compound & symmetry & system & method & remark & result & lab value \\
\hline
trigonal ordered TlAlSe$_{0.5}$Te$_{1.5}$ & P3m1, #156 & - & rMS-RPBEl & doubtful: it includes the strain energy of another functional's geometry & formation energy -0.24 eV/atom & - \\
rhombohedral YOCl & - & - & r²SCAN+D3(BJ) & - & volume 19.2 Å³/atom & YOCl (P4/nmm): volume 16.75 Å³/atom (diffraction) \\
monoclinic ordered HfS$_{1.75}$Te$_{0.25}$ & Pm, #6 & - & r2SCAN meta-GGA & doubtful: it includes the strain energy of another functional's geometry & formation energy -1.72 eV/atom & - \\
tetragonal MgZr$_2$In$_3$ intermetallic & P4/mmm, #123 & - & r²SCAN+D3(BJ)-ATM & - & volume 21.8 Å³/atom & - \\
orthorhombic calcium zirconium oxide Ca$_2$ZrO$_4$ & Pbam, #55 & - & DFT (PBEsol) & - & formation energy -3.30 eV/atom & - \\
monoclinic barium silver bromide BaAgBr$_3$ & C2/m, #12 & - & r2SCAN meta-GGA & - & formation energy -1.78 eV/atom & - \\
orthorhombic PbYAgS$_2$Se & Cmcm, #63 & - & LMBJ & - & computed band gap 1.71 eV & - \\
rhombohedral Ba$_3$Be$_3$AsP$_2$H$_3$ & R3, #146 & - & SCAN+rVV10 & - & mean electron effective mass 0.87 m_e & - \\
monoclinic AgAlSSe & Pm, #6 & - & rVV10 & - & volume 23.3 Å³/atom & - \\
V3Cu2 & I4/mmm & - & r2SCAN meta-GGA & - & resistivity times mean free path, ρλ (along c) 18.33 10⁻¹⁶ Ω m² & - \\
VS2 & R3m & -3.6% uniaxial strain along [1-100], other dimensions held & rVV10 & - & lowest optical phonon at the zone centre (negative if imaginary) 203.2 cm⁻¹ & - \\
cubic MnFe$_7$ intermetallic & Fm$\bar{3}$m, #225 & - & HSE06 hybrid DFT & - & density of states within about 0.2 eV of the Fermi level 0.489 states/eV per atom; spin polarisation near the Fermi level -48.67 %; largest spin moment on one atom 3.969 μB & - \\
rhombohedral Au$_2$AgZn intermetallic & R$\bar{3}$m, #166 & - & DFT-LDA & - & computed band gap 0.00 eV & - \\
2H-Ag & - & - & DFT-LDA & - & resistivity times mean free path, ρλ (in the basal plane) 7.823 10⁻¹⁶ Ω m²; resistivity times mean free path, ρλ (along c) 8.453 10⁻¹⁶ Ω m² & - \\
tetragonal Ti$_3$Mo intermetallic & P4/nmm, #129 & - & DFT (PBEsol) & - & volume 16.1 Å³/atom & - \\
rhombohedral cadmium tin oxide CdSnO$_3$ & R3c, #161 & - & WC & - & computed band gap 0.45 eV & CdSnO3 (Pnma): optical gap 3.0 eV (at an unstated temperature) \\